First-principles data

Within r²SCAN, Pb1 Si5 Sn2 (Cmm2, No. 35) (-2% biaxial strain in the (001) plane) is found to have an average volume per atom of 25.0 A^3/atom. Within r²SCAN, Fe2 Th1 (Fd-3m, No. 227) (at 3 GPa) is found to have an average volume per atom of 16.9 A^3/atom. In the lab, Fe2 Th1 (I4/mmm) at ambient pressure shows a volume of 26.69 Å³/atom (diffraction). Within PET-MAD-S 1.6 (machine-learned potential), ordered W0.5Mo0.5N (P-6m2, No. 187) (+5.4% shear strain between [11-20] and [0001]) is found to have a ΔE vs. the undeformed cell of 22.62 meV per atom and a shear stress σs of 13.67 GPa. Ag1 Co1 Eu2 (P4/mmm, No. 123) was studied in PBEsol (remark: doubtful), where its volumetric mass density equals 8.933 g/cm³, its mean distance to the closest neighbouring atom equals 2.996 Å, its a-axis lattice constant equals 3.424 Å, its length of lattice vector c equals 7.463 Å and its ⟨dNN⟩ (Eu site, 13-fold coordination) equals 3.192 Å. Within r²SCAN, Hg1 S2 Se2 Zn3 (Cm, No. 8) (+1.5% uniaxial strain along [100]) is found to have a ΔE vs. the undeformed cell of 1.213 meV per atom and a uniaxial stress (+ tensile, − compressive) of 1.238 GPa. Ba2 O6 Sn1 Ti1 (P4mm, No. 99) (+0.5% biaxial strain in the (001) plane) was studied in rigid-ion Morse (force field) (remark: doubtful), where its ΔE vs. the undeformed cell equals 0.538 meV per atom and its ⟨σ∥⟩ (tension positive) equals 1.270 GPa. Within LDA, In1 S1 (I4/mcm, No. 140) (-0.75% uniaxial strain along [110]) is found to have an average volume per atom of 23.1 A^3/atom. In experiments on unstrained In1 S1 (Pnnm), the volume is 23.29 Å³/atom (diffraction). Within PET-OMat-S (machine-learned potential), Ca2 Hg1 I2 Mg1 N2 (Cmm2, No. 35) (remark: without LO-TO splitting) is found to have a top zone-centre optical mode of 529 cm^-1. Within RPBE, PbSi3C2Ge2 (Cm) (-0.5% biaxial strain in the (001) plane) is found to have an average DOS within approximately ±0.2 eV of the Fermi level of 0.230 states/eV per atom. Within r²SCAN, Cd1 Te1 (I-4m2, No. 119) (on the lattice of HgTe) is found to have a Fermi-surface average of vF of 12.33 10⁵ m/s. ordered InAs0.75P0.25 (P-43m, No. 215) was studied in PBE+D3(BJ), where its softest optical mode frequency at q = 0 (negative if unstable) equals 40.48 cm^-1. zinc-blende GaP was studied in LDA, where its CBM effective mass equals 0.31 m_e. Experimentally, it has an electron mass of 0.35 m_e (zincblende).